titanium molybdenum nitride TiMoN2 in P-6m2, at a pressure of 3 GPa | DFT (PBE) | change in volume -0.960 %
lead(II) tellurite in P2_1/m, -1% [010] uniaxial strain | r2SCAN meta-GGA | volume 17.6 Å³ per atom [experimental value: unstrained PbTeO3 (C2/c): volume 17.79 Å³/atom (diffraction)]
Sn2HfZrO6 in P4/mmm | DFT (PBE) | density 6.977 g/cm³ | mean distance to the nearest neighbour 2.244 Å | lattice constant a 4.155 Å | lattice constant c 8.314 Å | mean distance from the Sn site to its 12 nearest neighbours 2.939 Å
cadmium mercury zinc sulfide CdHgZnS3 in P3m1, biaxially strained by -3.6% in the (0001) plane | DFT-LDA | lowest optical phonon at the zone centre (negative if imaginary) 26.28 cm⁻¹
lanthanum yttrium lutetium oxide La2YLuO6 in P3m1, +1% [0001] uniaxial strain, lateral dimensions fixed | HSE06@PBE | theoretical smallest direct gap 6.037 eV
magnesium scandium aluminum oxide MgScAlO4 in R3m, biaxially strained by +1% in the (0001) plane | DFT (PBEsol) | energy relative to the unstrained cell 2.020 meV/atom | mean in-plane stress, positive in tension 2.931 GPa
Pt-Cu compound PtCu2 in I4/mmm | DFT-LDA | density of states within about 0.2 eV of the Fermi level 0.389 states/eV per atom | mean Fermi velocity 7.608 10⁵ m/s
MgCdSSe in P3m1, +3.6% uniaxial strain along [11-20] | DFT (PBEsol) | hole mass (harmonic mean over directions) 0.464 m_e | energy relative to the unstrained cell 4.249 meV/atom | uniaxial stress, positive in tension 1.520 GPa
Mo2S3Se, sheet | DFT (PBEsol) | mean in-plane Young's modulus of the sheet 128.0 N/m
P, sheet, -0.8% uniaxial strain along a shortest lattice vector | PET-OMat-S (machine-learned potential) | energy relative to the unstrained cell 0.653 meV/atom | uniaxial stress, positive in tension -0.701 N/m
Pt2IrNiSi4 in Pm | DFT (PBE) (remark: doubtful: it includes the strain energy of another functional's geometry) | formation energy -0.65 eV per atom
Zn2PH in P-6m2, at 6 GPa | TPSS | density of states within about 0.2 eV of the Fermi level 0.042 states/eV per atom
titanium monosilicide in Cmmm, -1% [001] uniaxial strain | DFT (PBEsol) | longest distance from Ti to its first shell of neighbours 2.783 Å | mean transverse strain 0.360 %
In2PSb in P3m1, 50% unlike-species pairs, P3m1 ordering | r2SCAN meta-GGA | volume 30.3 Å³ per atom
4H-Cu in P63/mmc | PET-OMat-S (machine-learned potential) | lowest optical phonon at the zone centre (negative if imaginary) 75.92 cm⁻¹
SrFCl in P4/nmm, using the BaFCl cell parameters | DFT (PBEsol) (remark: doubtful) | theoretical band gap 5.07 eV
MoVP2I2 in P-6m2 | HSEsol (remark: doubtful) | net magnetic moment 0.52 μB per atom
mercury vanadium aluminum selenide HgVAl4Se8 in F-43m | PET-OMat-S (machine-learned potential) (remark: without LO-TO splitting) | highest zone-center phonon frequency 333 cm⁻¹
PbSiCSn in P3m1 | r2SCAN meta-GGA | density 7.029 g/cm³ | mean distance to the nearest neighbour 2.326 Å | lattice constant a 3.347 Å | lattice constant c 26.75 Å | mean distance from the Pb site to its 4 nearest neighbours 3.266 Å
WSSe in R3m | PBE+D3(BJ) | formation energy -0.76 eV per atom
Ge6SeTe5 in Cm | SCAN | formation energy -0.07 eV per atom
gallium orthovanadate in Pmc2_1 | PET-MAD-S 1.6 (machine-learned potential) | volume 10.7 Å³ per atom
Bi2Sb2S3Te3 in Cm, +1% biaxial strain in the (010) plane | MACE-MPA-0+D3(BJ) (machine-learned potential) | volume 29.2 Å³ per atom
magnesium cobalt germanide MgCo6Ge6 in P6/mmm, biaxially strained by -1.5% in the (0001) plane | PET-OMAD-S (machine-learned potential) | energy relative to the unstrained cell 6.238 meV/atom | mean in-plane stress, positive in tension -5.407 GPa
Hf4Se5Te3 in Cm, 46% unlike-species pairs, Cm ordering | PBE+D3(BJ) | density 7.870 g/cm³ | mean distance to the nearest neighbour 2.710 Å | lattice constant a 26.19 Å | lattice constant b 3.780 Å | lattice constant c 6.538 Å | β of the conventional cell 103.5 °
hafnium titanium nitride Hf3Ti2N5 in C2/m | DFT (PBE) | volume 11.0 Å³ per atom
NaK3S2 in Fd-3m | r2SCAN meta-GGA | theoretical smallest direct gap 2.309 eV
hafnium tungsten nitride Hf2W3N5 in I4/mmm | DFT-LDA | volume 10.4 Å³ per atom
WMoSi4 in P2 | DFT (PBEsol) | shortest distance from Si to its first shell of neighbours 2.549 Å | longest distance from Si to its first shell of neighbours 2.674 Å
CsCl-type CsBr in Pm-3m | GW (G₀W₀@PBE) | theoretical smallest direct gap 6.596 eV [experimental value: band gap 7.3 eV]
SnPb2CGe2 in I-4m2 | PET-OMAD-S (machine-learned potential) | formation energy 0.70 eV per atom
chalcopyrite zinc tin diarsenide | PET-OMAD-S (machine-learned potential) | elastic constant C44 38.88 GPa | Poisson's ratio (Hill average) 0.286 | longitudinal speed of sound in a polycrystal 4.186 km/s | transverse speed of sound in a polycrystal 2.293 km/s | elastic Debye temperature 260.1 K [experimental value: transverse speed of sound 2.49 km/s, Debye temperature 266 K (chalcopyrite, calorimetric, 0 K value, low-temperature specific heat)]